DFT results

CuPt-ordered InSb₀.₅As₀.₅ in R3m (-2.4% biaxial strain parallel to (0001)) was studied in DFT-PBE (remark: doubtful), where its DOS near EF (about ±0.2 eV) equals 0.029 states/eV per atom. CdF₂ (cadmium fluoride) in P4₂/mnm (at 2.5 gigapascals) was studied in PET-OMAD-S+D3(BJ) (machine-learned potential) (remark: without LO-TO splitting), where its highest-frequency Γ mode without LO–TO splitting equals 484 cm-1. In the lab, CdF2 (Fm-3m) at ambient pressure shows a highest zone-centre phonon of 315 cm⁻¹ (300 K, Raman scattering). NaAgCl₂ (sodium silver chloride) in R3̄m was studied in PET-OMat-S (machine-learned potential), where its lowest optical-branch frequency at the BZ center (negative for an imaginary mode) equals 69.22 cm-1. ordered MoSe₁.₅Te₀.₅ in P3̄m1 was studied in SevenNet-0+D3(BJ) (machine-learned potential), where its Voigt–Reuss–Hill shear modulus equals 18.42 GPa, its E_Hill equals 50.08 GPa, its highest Γ-point phonon frequency of the simulation cell equals 344.4 cm-1, its E − E(P3m1 order, 6% unlike pairs) equals -0.563 meV per atom and its ν (Hill average) equals 0.359. Within HSE06@PBE, a freestanding sheet of PtSe₂ (platinum selenide) (in the unit cell of HfSe₂) is found to have an EA of 4.29 eV. L12 MnPt₃ was studied in WC, where its magnetic moment per atom equals 1.04 Bohr magnetons per atom. In experiments on it, the saturation moment per atom is 1.01 μB. Within PW91, fcc Rh is found to have an average volume per atom of 14.1 Å3/atom. When it is measured, the volume is 13.75 Å³/atom (diffraction). Nb₃Ge (niobium germanide) in Pm3̄m was studied in SCAN, where its average volume per atom equals 17.2 Å3/atom. In experiments on Nb3Ge (Pm-3n), the volume is 17.25 Å³/atom (diffraction). Within DFT-PBE, ordered Mg₀.₇₅Zn₀.₂₅O in Pm3̄m (-1.5% [111] uniaxial strain) is found to have an a-axis lattice constant of 4.260 Å, a ρ_calc of 4.347 g/cm^3, an average nearest-neighbour interatomic distance of 2.130 Å, a d_min(Mg–first shell) of 2.130 Å, a distance from magnesium to the furthest atom in its first coordination sphere of 2.130 Å and a mean ε_trans of 0.289 %. Y₂AlSi₂ (yttrium aluminum silicide) in Immm was studied in DFT (LDA), where its DOS near EF (about ±0.2 eV) equals 0.484 states/eV per atom. Within DFT-PBE, HfVN₂ (hafnium vanadium nitride) in P4/mmm is found to have a DOS near EF (about ±0.2 eV) of 0.698 states/eV per atom, a ⟨vF⟩ of 4.044 10⁵ m/s, a spin polarization ratio near the Fermi energy of 42.27 % and a maximum site-projected spin moment of 1.003 μB. NiCdSb₃ (nickel cadmium antimonide) in I4mm (in the unit cell of PtCdSb₃) was studied in DFT-PBE, where its calculated bandgap energy equals 0.00 eV. NbSi₅C₆ in P3m1 (-0.8% biaxial strain parallel to (0001)) was studied in DFT-PBEsol, where its average volume per atom equals 10.8 Å3/atom. Within PBE+D3(BJ), SbBiSeTe₂ in R3m is found to have an average volume per atom of 30.7 Å3/atom. ordered Si₂.₅Ge₁.₅C in I4̄m2 (+3% biaxial strain parallel to (001)) was studied in DFT-PBE, where its average volume per atom equals 17.2 Å3/atom. Within DFT-PBE, a freestanding sheet of CuFeCl₄ (copper iron chloride) (under an in-plane biaxial strain of +1%) is found to have a WF of 6.35 eV. Within PBE+D3(BJ), NbPBr in P-6m2 (+1.5% biaxial strain in the (0001) plane) (remark: doubtful) is found to have a DOS near EF (about ±0.2 eV) of 0.423 states/eV per atom. Within DFT-PBEsol, AuCu₃Ge₄ (gold copper germanide) in P2/m is found to have an average distance from the Ge site to its 6 nearest neighbors of 2.562 Å. Within DFT (r2SCAN), chalcopyrite LiInSe₂ is found to have an electron band mass of 0.25 m_0. Within DFT-PBEsol, ordered ZnGa₀.₅Al₁.₅O₄ in Cm (+2.4% biaxial strain parallel to (100)) is found to have a distance from gallium to the furthest atom in its first coordination sphere of 1.998 Å and a perpendicular strain ε⊥ along the (100) normal of -1.642 %. Within DFT (r2SCAN), a freestanding sheet of ordered Ge₀.₅Sn₀.₅SSe (uniaxial strain of +2.4% parallel to the shortest primitive vector) is found to have an in-plane transverse strain of -0.654 %. VNbO₄ (vanadium niobium oxide) in Pmma was studied in DFT (r2SCAN), where its magnetic moment per atom equals 0.27 Bohr magnetons per atom. Sr₂LaFeO₆ (strontium lanthanum iron oxide) in R3̄ was studied in PET-OMat-S (machine-learned potential) (remark: without LO-TO splitting), where its highest-frequency Γ mode without LO–TO splitting equals 552 cm-1. Within DFT-PBEsol, ordered Mg₀.₃₇₅Cd₀.₆₂₅ in P3m1 (-3% [11̄00] uniaxial strain) is found to have an a-axis lattice constant of 3.094 Å, a c-axis lattice parameter of 19.66 Å, a ρ_calc of 6.302 g/cm^3, an average nearest-neighbour interatomic distance of 3.015 Å, a d_min(Cd–first shell) of 3.011 Å and a distance from cadmium to the furthest atom in its first coordination sphere of 3.223 Å. wurtzite InN in P6₃mc (+3% biaxial strain parallel to (0001)) was studied in DFT-PBEsol, where its E(ε) − E(0) equals 19.83 meV per atom and its average of the two in-plane principal stresses (tension taken as positive) equals 6.871 GPa. Within DFT-PBEsol, ordered GeSe₀.₅Te₀.₅ in R3̄m is found to have a calculated bandgap energy of 0.30 eV. ordered Sr₀.₅Ca₀.₅ZrO₃ in P4/mmm was studied in HSE06@PBE, where its calculated min. direct gap equals 5.365 eV. α-BiFeO₃ was studied in DFT-PBE, where its heat of formation equals -1.21 eV atom⁻¹. Within DFT-PBEsol, PtNiAl2 in P4/mmm (+2.25% shear strain between [010] and [001]) is found to have a DOS near EF (about ±0.2 eV) of 0.381 states/eV per atom, a ⟨vF⟩ of 7.569 10⁵ m/s, an E(ε) − E(0) of 2.189 meV per atom and a shear stress τ of 2.387 GPa. Within SevenNet-l3i5 (machine-learned potential), Fe₅Ni₃ intermetallic in Cmmm (-1.2% biaxial strain parallel to (100)) is found to have an E(ε) − E(0) of 3.256 meV per atom and an average of the two in-plane principal stresses (tension taken as positive) of -3.733 GPa. Within DFT-PBE, a freestanding sheet of ordered Hf₀.₅Zr₀.₅S₂ (uniaxial strain of +2.4% parallel to the shortest primitive vector) is found to have a reciprocal of the direction-averaged inverse hole effective mass of 0.249 m_0, an E(ε) − E(0) of 5.071 meV per atom and a uniaxial stress (tension positive) of 1.712 N/m. Within DFT-PBE, Cd₂MgN₂ (cadmium magnesium nitride) in I4/mmm is found to have a DOS near EF (about ±0.2 eV) of 0.260 states/eV per atom.